RhSeI (space group P21/m, monoclinic), atomically thin sheet, thickness of 2 layers / DFT (PBEsol) / calculated electronic band gap: 0.86 eV
V3W intermetallic (space group Fm-3m, cubic), (110) face, 10.6 Å thick / DFT (PBEsol) / calculated electronic band gap: 0.00 eV
MnFe4 intermetallic (space group I4/mmm, tetragonal), (001) face, 7.0 Å thick / DFT (PBEsol) / calculated electronic band gap: 0.00 eV
CaMgCu intermetallic (space group P-62m, hexagonal), (10-10) face, 6.5 Å thick / HSE06 hybrid DFT / calculated electronic band gap: 0.00 eV
MgTaN2 (magnesium tantalum nitride) (space group I41/amd, tetragonal), (101) face, 3.8 Å thick / r2SCAN meta-GGA / calculated electronic band gap: 0.17 eV
Cs2PdTe2 (cesium palladium telluride) (space group C2/m, monoclinic) / HSE06 hybrid DFT / calculated electronic band gap: 1.29 eV
AlInGa2As4 (aluminum indium gallium arsenide) (space group P-42m, tetragonal) / HSE06@PBE / calculated electronic band gap: 1.16 eV
Fe2AlSi (iron aluminum silicide) (space group P4/mmm, tetragonal) / DFT-LDA / calculated electronic band gap: 0.00 eV
Ca3MgS3O (space group Amm2, orthorhombic) / Hartree-Fock / calculated electronic band gap: 10.54 eV
HfZrAuAg intermetallic (space group P4mm, tetragonal), (110) face, 7.3 Å thick / HSEsol / calculated electronic band gap: 0.00 eV
Y2Ni3 intermetallic (space group Cmce, orthorhombic) / HSE12s / calculated electronic band gap: 0.00 eV
Au4CuGa intermetallic (space group Cmmm, orthorhombic), (010) face, 16.3 Å thick / HSE06 hybrid DFT / calculated electronic band gap: 0.00 eV
UWB4 (uranium tungsten boride) (space group Cmmm, orthorhombic) / HSE03 / calculated electronic band gap: 0.00 eV
Ti3TaNb intermetallic (space group C2/m, monoclinic), (110) face, 6.4 Å thick / HISS / calculated electronic band gap: 0.00 eV
Co4Pd (space group R-3m), (11-20) surface, 5.1 Å film / HSEsol / calculated electronic band gap: 0.00 eV
Rh3InGaS2 (rhodium indium gallium sulfide) (space group R-3m, rhombohedral) / mBEEF / calculated electronic band gap: 0.00 eV
PdRh2PtAg2 intermetallic (space group C2/m, monoclinic) / r²SCAN+rVV10 / calculated electronic band gap: 0.00 eV
ordered Cd0.5Hg0.5Te (space group Fdd2, orthorhombic) / HSE06 hybrid DFT / calculated electronic band gap: 0.71 eV
Mg4In3 intermetallic (space group P63/m, hexagonal), (0001) face, 7.9 Å thick / r2SCAN meta-GGA / calculated electronic band gap: 0.00 eV
Sr2Cu2Zn intermetallic (space group Immm, orthorhombic), (100) face, 6.3 Å thick / DFT (PBEsol) / calculated electronic band gap: 0.00 eV
GdTiO3 (space group Pnma) / PBEsol+DMFT (remark: 4f levels left out) / calculated electronic band gap: 0.00 eV
Ag9Cu intermetallic (space group P4/m, tetragonal), (101) face, 13.5 Å thick / HSE12 / calculated electronic band gap: 0.00 eV
TlAg3Al2F10 (thallium silver aluminum fluoride) (space group Pmm2, orthorhombic) / HSE06 hybrid DFT / calculated electronic band gap: 4.00 eV
SrMgPd intermetallic, (100) thin film, around 8 angstroms thick, outermost palladium swapped out for silicon / HSE06 hybrid DFT / calculated electronic band gap: 0.00 eV
ordered Rb0.5K0.5C (space group Pnma, orthorhombic), (010) face, 11.4 Å thick / DFT (PBEsol) / calculated electronic band gap: 2.74 eV
PdCu5Zn6 intermetallic (space group Cmmm, orthorhombic) / HSE06 hybrid DFT / calculated electronic band gap: 0.00 eV
YbNi2Ge2 (ytterbium nickel germanide) (space group I4/mmm, tetragonal) / HSE06 hybrid DFT / calculated electronic band gap: 0.00 eV; vs observed: band gap = 0 eV (a metal, no gap)
MgSc5Ni6 intermetallic (space group Immm, orthorhombic) / HSE06 hybrid DFT / calculated electronic band gap: 0.00 eV
4H-elemental silver (space group P63/mmc, hexagonal), (10-11) face, 11.4 Å thick / SCC-DFTB (tight binding) / calculated electronic band gap: 0.00 eV; vs observed: bulk Ag (Fm-3m): band gap = 0 eV (a metal, no gap)
ordered Hg0.25Zn0.75Te (space group Cm, monoclinic), (010) face, 6.5 Å thick / PBEsol+D3(BJ) / calculated electronic band gap: 1.66 eV
Zr2Ga intermetallic (space group P63/mmc, hexagonal), (10-10) face, 8.3 Å thick / HSE06 hybrid DFT / calculated electronic band gap: 0.00 eV; vs observed: bulk Zr2Ga (C16, I4/mcm): band gap = 0 eV (a metal, no gap)
Ag2Cu3 intermetallic (space group P4/nmm, tetragonal), (001) face, 16.4 Å thick / HSE06 hybrid DFT / calculated electronic band gap: 0.00 eV